DFT results

Experimentally, CoCsO2 (Cmce) has an ordered moment of 2.628 μB (for Co, 300 K, neutron powder diffraction). monoclinic CoCsO2 (No. 15) was studied in r2SCAN+U, where its maximum on-site magnetic moment equals 2.70 Bohr magnetons, its μ0M equals 0.00 T and its energy advantage of parallel spin alignment over the best alternative arrangement equals -211 meV per magnetic atom.

Within PBE, tetragonal CuCeAs2 (No. 129) is found to have a maximum on-site magnetic moment of 0.48 Bohr magnetons, a μ0M of 0.00 T, a magnitude of the spin polarisation of the Fermi-level density of states of 0.0 % and an energy advantage of parallel spin alignment over the best alternative arrangement of -1 meV per magnetic atom.

Measurements on FeOF (tetragonal, P42/mnm) find an ordered moment of 4.8 μB (for Fe, neutron diffraction). orthorhombic FeOF (No. 31) was studied in PBEsol, where its maximum on-site magnetic moment equals 3.20 Bohr magnetons, its μ0M equals 0.00 T and its energy advantage of parallel spin alignment over the best alternative arrangement equals -334 meV per magnetic atom.

monoclinic Fe2CuLiO4 (No. 6) was studied in r2SCAN+U, where its maximum on-site magnetic moment equals 3.68 Bohr magnetons, its μ0M equals 0.00 T and its energy advantage of parallel spin alignment over the best alternative arrangement equals -223 meV per magnetic atom.